DFT results

orthorhombic IrSe2 (space group Pnma); HSE06, corrected for spin-orbit coupling; energy of formation -0.5 eV/atom
HfAu (space group P4/nmm); r2SCAN+D4; energy of formation -0.6 eV/atom
orthorhombic Li2CdGeS4 (space group Pmn21); HSE06+D3; energy of formation -1.0 eV/atom
InAlP2 (space group I-42d); revTPSS; energy of formation -0.4 eV/atom
tetragonal CdMoTeO6 (space group P-421m); r2SCAN0; energy of formation -1.6 eV/atom
cubic Ba4Au3Ge20 (space group Pm-3n); DFT-PBE; energy of formation -0.3 eV/atom
orthorhombic LaRhO3 (space group Pnma); vdW-DF2; energy of formation -2.5 eV/atom
antifluorite K2O (space group Fm-3m); rVV10; energy of formation -1.2 eV/atom; vs experimental value: formation enthalpy = -86.4 kcal/mol, or -1.25 eV/atom (anti-fluorite, 298 K)
orthorhombic Cs2HgSn3S8 (space group P212121); r2SCANh; energy of formation -0.8 eV/atom
LiZnPO4 (space group Cc); revPBE; energy of formation -2.0 eV/atom
L21 Co2TiAl; optB86b-vdW; energy of formation -0.6 eV/atom; vs experimental value: formation enthalpy = -220 kJ/mol (powder, 298 K, high-temperature direct synthesis calorimetry)
trippkeite (CuAs2O4); DFT (LDA); energy of formation -1.2 eV/atom
rock-salt TmTe (space group Fm-3m), 4f electrons treated as valence; DFT-PBE; energy of formation -1.5 eV/atom
tetragonal TlGaTe2 (space group I4/mcm); MS2; energy of formation -0.3 eV/atom
NZP-type RbTi2(PO4)3; rVV10; energy of formation -2.7 eV/atom
double perovskite Sr2InNbO6 (space group P21/c); DFT-HSE06; energy of formation -2.7 eV/atom
rhombohedral Na2Ta4O11 (space group R-3c); r2SCAN0; energy of formation -3.0 eV/atom
grossular garnet Ca3Al2Si3O12; BEEF-vdW; energy of formation -3.1 eV/atom; vs experimental value: formation enthalpy = -6640 kJ/mol (grossular, 298.15 K)
tetragonal BaC2 (space group I4/mmm), on the r2SCAN structure; RPA; energy of formation -0.2 eV/atom; vs experimental value: formation enthalpy = -18 kcal/mol (298 K)
ZnTe; r2SCAN+D4; energy of formation -0.6 eV/atom; vs experimental value: formation enthalpy = -120.5 kJ/mol (zincblende, 298 K)
kosmochlor (NaCrSi2O6); MS2; energy of formation -2.6 eV/atom
CsCl-type PdAl; rVV10; energy of formation -0.8 eV/atom; vs experimental value: PdAl (phase not stated): formation enthalpy = -39 kcal/mol (298 K)
monoclinic Li2SO4·H2O (space group P21); SCAN; energy of formation -1.8 eV/atom; vs experimental value: formation enthalpy = -1.799 eV/atom (298.15 K)
Zr2SnC MAX phase; DFT-HSE06; energy of formation -0.9 eV/atom